crystal, space group, case, theory, remark, result, experimental value
V5Mn4Cu, P4/mmm, -, r2SCAN, the magnetic order is undecided, net moment 0.00 μB/atom, -
TiCoGe, Pnma, -, r2SCAN, -, bulk modulus 158 GPa, -
Mn6ZnGaC2, Fm-3m, -, r2SCAN, -, energy of formation -0.16 eV/atom, -
LiFe2P2, I4/mmm, -, r2SCAN, -, largest atomic moment 0.86 μB; magnetisation 0.31 T; size of the spin polarisation at Fermi level 6 %; lead of parallel spins over the best other order 5 meV per magnetic atom, -
Tm3Rh2In4, P-6, -, PBE, 4f moments left out, net moment 0.00 μB/atom, -
Tl3CdSbO4, P-1, -, r²SCAN+rVV10, -, density 8.25 g/cm³; energy above competing phases 179 meV/atom; cohesive energy 3.44 eV/atom, -
titanium silicon carbide, P6_3/mmc, -, PBE, -, shear modulus 140 GPa; Young's modulus 334 GPa, "shear modulus 139 GPa, Young's modulus 320 GPa"
Mg2Ni3O6(OH)4, P1, ISPIN = 1, r2SCAN, -, shear modulus 99 GPa; Young's modulus 245 GPa, -
GaGe2Br7, P-1, -, r²SCAN+D4, -, volume 32.8 Å³/atom, -
BeInAsTe, Pmn2_1, -, r²SCAN+rVV10, -, net moment 0.00 μB/atom, -
LiNiZnSi, F-43m, -, r2SCAN, -, energy of formation -0.32 eV/atom, -
RaBaReO4, P4/nmm, -, r2SCAN, -, energy of formation -2.42 eV/atom, -
MgZrN2, P4/mmm, -, r2SCAN, -, energy of formation -1.53 eV/atom, -
YScSi3, Pmmn, -, r2SCAN, -, net moment 0.00 μB/atom, -
silver indium telluride, I-42d, -, HSE06 with spin-orbit coupling, -, band gap with spin-orbit coupling in HSE06 0.78 eV; split-off energy of the valence edge in HSE06 0.790 eV; spin splitting at the valence edge in HSE06 3 meV; Rashba coefficient of the valence edge in HSE06 0.22 eV Å; share of the valence edge's spins on one axis in HSE06 50 %; overall share of the valence edge's spins on one axis in HSE06 50 %, band gap 1.0 eV (approximate)
Cs5AuSeI2, P4/nmm, -, r²SCAN+rVV10, -, mass that the first step gives off as I 4.8 %, -
Mg2TeI2, Ibam, -, r2SCAN, -, volume 36.9 Å³/atom, -
NaCrO(SO4), C2/c, -, r²SCAN+U, -, density 3.49 g/cm³; energy above competing phases 137 meV/atom, -
Na5Fe2OsO8, P-1, -, r2SCAN, -, net moment 0.44 μB/atom, -
Pt5C2O2Cl10, P1, -, r²SCAN+D4, -, energy of formation -0.58 eV/atom, -
Tl4Ba3Se5, R-3m, -, r²SCAN+rVV10, -, energy of formation -1.39 eV/atom, -
RbLaS2, R-3m, -, HSE06, -, calculated band gap 3.50 eV, "RbLaS2 (R-3m): optical gap 3.84 eV (at room temperature, from photoluminescence excitation spectra, on an Eu-doped single crystal)"
lutetium monotelluride, P-6m2, ISPIN = 1, r2SCAN, -, energy of formation -1.26 eV/atom, -
MgNiO2, C2/m, -, r2SCAN, -, energy of formation -2.08 eV/atom, -